hybrid DFT (HSE06) gives In₃Al₂P₃As₂ [R3m, No. 160] (-2.4% biaxial strain in the (0001) plane) a calculated smallest direct gap of 1.484 eV.
hybrid DFT (HSE06) predicts that Sc₂Si₂O₇ [P2₁/c, No. 14] has a calculated smallest direct gap of 6.910 eV.
evGW0@r2SCAN gives Ti₃Pt₄Bi₄ [I4̄2m, No. 121] (+2% biaxial strain in the (100) plane, other dimensions held) a calculated smallest direct gap of 0.956 eV.
rev-vdW-DF2 predicts that Al₂Te₅ [Cmc2₁, No. 36] has a calculated smallest direct gap of 1.113 eV.
GW (G₀W₀@r2SCAN) predicts that C₂H₁₂F₆N₆Ti [C2/m, No. 12] (+1.2% biaxial strain in the (001) plane) has a calculated smallest direct gap of 7.209 eV.
hybrid DFT (HSE06) gives InAl2GaSb3As [Pm] (-1% biaxial strain in the (001) plane) a calculated smallest direct gap of 0.184 eV, an energy relative to the unstrained cell of 2.177 meV/atom and a mean in-plane stress, positive in tension of -1.235 GPa.
hybrid DFT (HSE06) gives Pb₄Zn₂Se₅Te [P3m1, No. 156] a calculated smallest direct gap of 1.451 eV.
DD-r2SCANH predicts that GeAs₂O₇ [P6₃/m, No. 176] (on the lattice of SiAs2O7) has a calculated smallest direct gap of 7.076 eV.
HSE06+D3(BJ) gives C₃H₂₀Cl₂N₂O₅Pt [P1̄, No. 2] (remark: doubtful: the cell isn't fully relaxed) a calculated smallest direct gap of 3.759 eV.
PBE0-1/3 gives Cu₄InGaAl₂S₈ [Amm2, No. 38] (-1% uniaxial strain along [100]) a calculated smallest direct gap of 3.385 eV.
rev-vdW-DF2 gives W₃S₂Se₄ [P3m1, No. 156] (+1% uniaxial strain along [11-20]) a calculated smallest direct gap of 0.734 eV.
HSE06+D3 gives H₈TiN₂F₆ [P3̄m1, No. 164] a calculated smallest direct gap of 7.196 eV and a median energy of the optical transitions of 14.64 eV.
r2SCANh gives NaTaI₆ [C2/m, No. 12] (+1% biaxial strain in the (010) plane) a calculated smallest direct gap of 1.869 eV.
r2SCAN0 predicts that MgGaInSe₂STe [P1, No. 1] has a calculated smallest direct gap of 3.168 eV.
DFT (PBEsol) gives Mg₂SbAs₃ [Cmc2₁, No. 36] a calculated smallest direct gap of 0.579 eV.
In experiments on unstrained Si (phase not stated), the smallest direct gap is 3.4 eV (4.2 K, at Γ point). WC gives Si [C2/m, No. 12] (+1.2% biaxial strain in the (010) plane) a calculated smallest direct gap of 0.679 eV.
r2SCAN+D3(BJ) predicts that C₂N₂S [Cmce, No. 64] has a calculated smallest direct gap of 4.014 eV.
HSE12 predicts that Rb₂PbSe₂ [Ibam, No. 72] has a calculated smallest direct gap of 2.266 eV.
LMBJ gives LiBaTeF [P4/nmm, No. 129] a calculated smallest direct gap of 3.567 eV.
hybrid DFT (HSE06) gives PbCd₂STe₂ [Imm2, No. 44] a calculated smallest direct gap of 1.904 eV.
Measurements on unstrained Cu2CdSiS4 (orthorhombic, Pmn21) find a band gap of 2.45 eV. mTASK predicts that Cu2CdSiS4 [Pmn21] (-0.75% biaxial strain in the (010) plane) (remark: doubtful: the run may have ended in a false, metastable or unconverged electronic or spin state) has a calculated smallest direct gap of 2.380 eV.
DD-r2SCANH predicts that C₁₀H₁₀Cl₄N₂Pt [C2/m, No. 12] (at 1.5 GPa) has a calculated smallest direct gap of 3.157 eV.
DD-RSH-CAM predicts that Be₂SSe [I4̄2d, No. 122] has a calculated smallest direct gap of 4.120 eV.
r2SCAN+D3(BJ)-ATM gives Na₂CaHfTe₄ [P2/m, No. 10] (-1% biaxial strain in the (010) plane) a calculated smallest direct gap of 0.575 eV.
AM05 predicts that Cu₄Cl₂IBr [I4̄, No. 82] has a calculated smallest direct gap of 0.653 eV.
LAK predicts that Mg₃BeN₂O [P4/mmm, No. 123] has a calculated smallest direct gap of 2.233 eV.
Experiment gives unstrained Ca3SiO (Pnma) a band gap of 0.87 eV (powder, diffuse reflectance). DFT (r2SCAN) predicts that orthorhombic antiperovskite Ca₃SiO [Pnma, No. 62] (-2.25% uniaxial strain along [100]) has a calculated smallest direct gap of 0.281 eV.
vdW-DF3-opt1 predicts that MgHgS₂ [Pmc2₁, No. 26] has a calculated smallest direct gap of 1.109 eV.
Experiment gives unstrained TiO2 (anatase, I41/amd) a smallest direct gap of 3.98 eV (experiment quoted from earlier work). PBE0 predicts that baddeleyite-type TiO₂ (+3% uniaxial strain along [010]) has a calculated smallest direct gap of 4.708 eV.
Experimentally, unstrained Sc2O3 (Ia-3) has a band gap of 5.9 eV (single crystal). GW (G₀W₀@r2SCAN) predicts that Sc₂O₃ [Pbca, No. 61] (+1.2% biaxial strain in the (100) plane) has a calculated smallest direct gap of 6.356 eV.
hybrid DFT (HSE06) gives CdTiSi₂O₇ [C2, No. 5] a calculated smallest direct gap of 4.686 eV, a hole mass (harmonic mean over directions) of 2.220 m_e and a median energy of the optical transitions of 10.59 eV.
AK13 predicts that Zn₅HgSe₆ [P1, No. 1] has a calculated smallest direct gap of 1.469 eV.